Computed values

Within DFT-HSE06, BaCaZn2Si2 (P-3m1) is found to have an atomic volume of 24.0 Å³ per atom.
trigonal ZnCaSbH (P3m1) was studied in DFT (LDA), where its atomic volume equals 18.3 Å³ per atom.
tetragonal AlMoNbW (P4mm) was studied in HSEsol, where its atomic volume equals 15.8 Å³ per atom.
monoclinic AuAg2Pd6Mg3 (C2/m) was studied in DFT-HSE06, where its atomic volume equals 16.0 Å³ per atom.
orthorhombic Cu2MgSiS4 (Pmn21) was studied in TM (remark: doubtful: the cell may not be fully relaxed), where its atomic volume equals 18.4 Å³ per atom. As measured, it has a volume of 18.83 Å³/atom (293 K, diffraction).
tetragonal TaTiC (I41md) was studied in DFT-HSE06, where its atomic volume equals 13.3 Å³ per atom.
Within MACE-MPA-0 (machine-learned potential), orthorhombic Ag4Au3 (Immm) is found to have an atomic volume of 18.0 Å³ per atom.
Within DFT-r2SCAN, rhombohedral ordered Ba0.25Ca0.75Ge2 (R32) is found to have an atomic volume of 24.7 Å³ per atom.